Benchmark for AgTe (Pnma)

Density
- calculated, r²SCAN+rVV10: 7.55 g/cm³
- calculated, PBE: 7.149 g/cm³
- lab: 7.51 g/cm³ (empressite, 298 K)
- lab: 7.61 g/cm³ (empressite, calculated from cell, X-ray)

Volume
- calculated, r²SCAN+D4: 26.12 Å³/atom
- calculated, HSEsol: 25.43 Å³/atom
- calculated, r²SCAN-L: 27.17 Å³/atom
- calculated, MS2: 24.82 Å³/atom
- calculated, PBE0: 26.86 Å³/atom
- calculated, PBE: 27.35 Å³/atom
- calculated, optB86b-vdW: 25.79 Å³/atom
- calculated, HSE06: 26.88 Å³/atom
- calculated, PBEsol: 25 Å³/atom
- calculated, r2SCAN: 26.81 Å³/atom
- calculated, AM05: 25.28 Å³/atom
- calculated, HSE06+D3: 24.2 Å³/atom
- calculated, OFR2: 25.65 Å³/atom
- calculated, r²SCAN+rVV10: 25.88 Å³/atom
- lab: 25.74 Å³/atom (diffraction)

Band gap
- calculated, mBJ: 0.63 eV
- calculated, HSE06: 0.84 eV
- calculated, BEEF-vdW: 0.45 eV
- calculated, PBE: 0.34 eV
- calculated, HSE06, corrected for spin-orbit coupling: 0.72 eV
- calculated, PBE0: 1.41 eV
- calculated, r²SCAN+D4: 0.56 eV
- calculated, r²SCAN0: 1.63 eV
- calculated, r²SCAN0, on the r²SCAN+rVV10 structure: 1.59 eV
- calculated, mBJ, on the r²SCAN+rVV10 structure: 0.62 eV
- calculated, r2SCAN: 0.55 eV
- calculated, HISS, on the r²SCAN+rVV10 structure: 1.07 eV
- calculated, PBEsol: 0.27 eV
- calculated, AM05: 0.27 eV
- lab: 0.73 eV (orthorhombic)